{"compound": "spinel zinc thiochromite", "observed": "volume = 17.72 Å³/atom (diffraction)", "method": "MS2", "volume [Å³ per atom]": 18}
{"compound": "euclase (AlBeHO₅Si)", "method": "r2SCAN meta-GGA", "elastic constant C33 [GPa]": 326, "elastic constant C44 [GPa]": 109, "elastic constant C66 [GPa]": 82.7}
{"compound": "spinel zinc cobaltite", "system": "structure optimized with r2SCAN+U", "observed": "ZnCo2O4 (Fd-3m): optical gap = 2.26 eV (film, optical transmission)", "method": "r2SCANh", "calculated least direct gap [eV]": 3.18}
{"compound": "Ni₁₂P₇Yb₂", "space_group": "P-6", "observed": "volume = 12.36 Å³/atom (diffraction)", "method": "HSE06 hybrid DFT", "volume [Å³ per atom]": 12}
{"compound": "barium magnesium fluoride", "space_group": "Cmc2₁", "observed": "shear modulus = 33.18 GPa (orthorhombic, 293 K, Hill average of measured single-crystal constants, ultrasonic pulse), Poisson's ratio = 0.269 (orthorhombic, 293 K, Hill average of measured single-crystal constants, ultrasonic pulse)", "method": "r2SCAN+D3", "isotropic shear modulus [GPa]": 35.1, "isotropic Young's modulus [GPa]": 88.4, "isotropic Poisson's ratio": 0.259, "elastic constant C11 [GPa]": 146, "elastic constant C12 [GPa]": 34.5, "elastic constant C13 [GPa]": 67.1}
{"compound": "zircon-type gadolinium vanadate", "method": "optB88-vdW", "remark": "in its own antiferromagnetic order", "net moment [μB per atom]": 0.0}
{"compound": "bismuth zinc oxyborate", "space_group": "Pba2", "method": "DFT-LDA", "calculated least direct gap [eV]": 2.58}
{"compound": "α-tungsten monoboride", "observed": "a = 3.115, c = 16.93 Å (α, MoB type)", "method": "DFT (PBE)", "lattice constant a [Å]": 3.143, "lattice constant c [Å]": 16.983}
{"compound": "skutterudite CeOs₄P₁₂", "method": "optB88-vdW", "isotropic shear modulus [GPa]": 118, "isotropic Young's modulus [GPa]": 287, "isotropic Poisson's ratio": 0.215, "elastic constant C11 [GPa]": 332, "elastic constant C12 [GPa]": 86.1, "elastic constant C13 [GPa]": 86.1}
{"compound": "zinc-blende AlP", "space_group": "F-43m", "observed": "zone-centre LO phonon = 62.1 meV (zincblende)", "method": "r2SCAN+D4", "highest phonon at Γ with LO-TO splitting [cm⁻¹]": 505, "LO phonon at Γ [cm⁻¹]": 505}
{"compound": "Au₂Sc", "space_group": "I4/mmm", "observed": "formation enthalpy = -250.2 kJ/mol (high-temperature direct synthesis calorimetry)", "method": "r2SCANh", "energy of formation [eV per atom]": -0.9}
{"compound": "paraelectric antimony sulfide iodide", "method": "DFT (PBEsol)", "bulk modulus [GPa]": 18}
{"compound": "phosphorus pentaselenide", "space_group": "P2₁/c", "method": "r2SCAN-L", "lattice constant a [Å]": 7.061, "lattice constant b [Å]": 21.019, "lattice constant c [Å]": 5.937, "cell angle β [degrees]": 113.96}
{"compound": "MoO₇TeZn₂", "space_group": "P2₁", "method": "HSE06 hybrid DFT", "lattice constant a [Å]": 5.167, "lattice constant b [Å]": 8.627, "lattice constant c [Å]": 7.324, "cell angle β [degrees]": 100.72}
{"compound": "AsRb₃S₁₁Ta₂", "space_group": "Cc", "observed": "optical gap = 2.21 eV (powder, electronic absorption spectroscopy)", "method": "HSE06 hybrid DFT", "calculated least direct gap [eV]": 2.93}
{"compound": "triiron phosphide", "space_group": "I-4", "method": "r2SCAN meta-GGA", "volume [Å³ per atom]": 11}